Within r2SCAN, TbFe6Ga6 (Immm) is found to have an incompressibility of 127 GPa.
BiAuO2 (P21/m) was studied in r2SCAN, where its incompressibility equals 62 GPa.
the barium bismuth sulfide Ba₄BiS₂ (Cmcm, No. 63) was studied in r²SCAN+rVV10 (remark: the magnetic order is undecided), where its maximum atomic magnetic moment μ_max equals 0.09 Bohr magnetons, its magnetization equals 0.04 T and its magnitude of the spin polarization at the Fermi level equals 57 %.
CaZrN2 (I41/amd) was studied in r2SCAN, where its atomic volume equals 13.2 Å3/atom.
Within r²SCAN+D4, the (01-15) surface of Li2HfI6 (R-3) is found to have a surface energy of 0.13 J m-2.
Within r2SCAN, intermetallic YAl (Pm3̄m, No. 221) is found to have a ΔE_f of -0.44 eV per atom.
CsCl-type thallium iodide (Pm3̄m, No. 221) was studied in an optimally tuned hybrid (PBE-based), where its short-range HFX fraction α_SR (tuned) equals 35.2 % and its spread Ω of the Wannier function used in the optimal tuning equals 4.25 Å².
RhSbSe (P2₁3, No. 198) was studied in HSE06, where its calculated smallest direct gap equals 1.53 eV.
double perovskite LiBa₂ReO₆ was studied in HSE06, where its calculated energy gap equals 3.25 eV.
the zirconium tantalum boride ZrTa₂B₄ (Immm, No. 71) was studied in r2SCAN, where its elongation of the equilibrium morphology equals 1.03, its ECS flatness equals 1.039, its Wulff area ratio A_{hkl}/A_total for the dominant form equals 34 %, its weighted surface energy γ̄ (Wulff shape) equals 3.27 J m-2, its 5 nm particle formation energy equals -0.655 eV per atom and its Wulff crystal sphericity equals 0.95.
the barium yttrium silver sulfide Ba₂YAg₅S₆ (C2/m, No. 12) was studied in r2SCAN, where its incompressibility equals 57 GPa.
Within r2SCAN, a (101̄0) slab of barium tin oxide BaSn₃O₄ (P6̄2c, No. 190) is found to have a surface energy of 0.39 J m-2.
intermetallic Mn₆Co₅Ga (Cmmm, No. 65) (double counting: fixed, kelvin: 600) was studied in r²SCAN+DMFT at 600 K with a fixed double counting, paramagnetic, where its calculated paramagnetic-phase band gap from dynamical mean-field theory equals 0.0 eV, its maximum single-axis long-lived local moment of the paramagnetic phase from DMFT equals 3.26 Bohr magnetons and its largest DMFT instantaneous local moment m_inst along the spin quantisation axis equals 3.49 Bohr magnetons.
Within r2SCAN, the (112) surface of CaIrSn2 (Cmcm) is found to have a surface energy of 0.88 J m-2.
the terbium osmium silicide TbOs₂Si₂ (I4/mmm, No. 139) was studied in r2SCAN (remark: 4f levels left out), where its calculated energy gap equals 0.00 eV.
the lanthanum niobium germanide LaNbGe₃ (P6₃/mmc, No. 194) was studied in r²SCAN+rVV10, where its atomic volume equals 20.6 Å3/atom.
Within r2SCAN, the iron gallium germanide FeGaGe (Fddd, No. 70) is found to have a magnetization M of 0.65 μB/atom.
Within HSE06, as a correction to r²SCAN+rVV10, a (0001) slab of Cd₃PCl₃ (P3̄m1, No. 164) (atoms: as cut, against: water) (remark: from the mean of two faces 1.1 eV apart) is found to have a HSE06 ionisation potential (IP) of 7.41 eV and an electron affinity χ calculated with HSE06 of 4.49 eV.
A (114) slab of tetragonal barium molybdate was studied in r2SCAN, where its surface energy equals 0.53 J m-2.
the potassium vanadium oxide KV₃O₇ (Pmmn, No. 59) was studied in r2SCAN (remark: the magnetic order is undecided), where its magnetization M equals 0.18 μB/atom.
Mg₄RuIn₈Sn₃As₁₆ (I4̄m2, No. 119) was studied in HSEsol, where its atomic volume equals 26.8 Å3/atom.
Within r2SCAN, a (201̄) slab of Sc₄CN (P2/m, No. 10) is found to have a surface energy of 1.82 J m-2.
calcite (calcium carbonate) was studied in r²SCAN+U, at the ground state's structure, where its estimated E_C − E_5d(Ce³⁺) equals 1.68 eV.
The (110) surface of WMo3 (Fm-3m) was studied in r2SCAN, where its O adsorption energy (r2SCAN) equals -1.97 eV, its C adsorption energy (r2SCAN) equals 1.07 eV and its carbon adsorption energy minus oxygen adsorption energy with the r2SCAN meta-GGA functional equals 3.04 eV.
intermetallic Sc₂OsRh (Fm3̄m, No. 225) was studied in r2SCAN, where its incompressibility equals 163 GPa.
Within an estimate of Ce³⁺'s light (r²SCAN+U ΔSCF and a learned potential's force constants, scaled to measurement), fresnoite (Ba₂TiSi₂O₈) is found to have an estimated Ce³⁺ 5d→4f emission energy of 3.31 eV.
Within r²SCAN, from the Fermi surface, TbAl3 (R-3m) is found to have a ⟨ω_p⟩ of 4.20 eV.
A (0001) slab of TbZnPO (R3̄m, No. 166) (atoms: as cut) was studied in r²SCAN+rVV10 (remark: 4f levels left out), where its depth of the valence band maximum below the vacuum level in semilocal DFT equals 3.53 eV and its semilocal EA equals 2.00 eV.
Within HSE06+D3, InAsO₃ (R3̄, No. 148) is found to have a calculated smallest direct gap of 4.35 eV, a calculated E_g^SOC of 4.12 eV, a ρ of 5.42 g/cm^3 and a signed distance to the hull of all other phases (positive above) of 69 meV atom⁻¹.
Within r2SCAN, XeTe₂O₂F₁₀ (P2₁/c, No. 14) is found to have a high-frequency dielectric constant ε_∞ (r2SCAN) of 2.43.
the bismuth plutonium oxide Bi₆PuO₁₂ (R3̄, No. 148) was studied in r2SCAN, where its ΔE_f equals -1.57 eV per atom.
Within r2SCAN, Ba3Nb2O8 (R-3) (no spin) is found to have a ΔE_f of -3.16 eV per atom.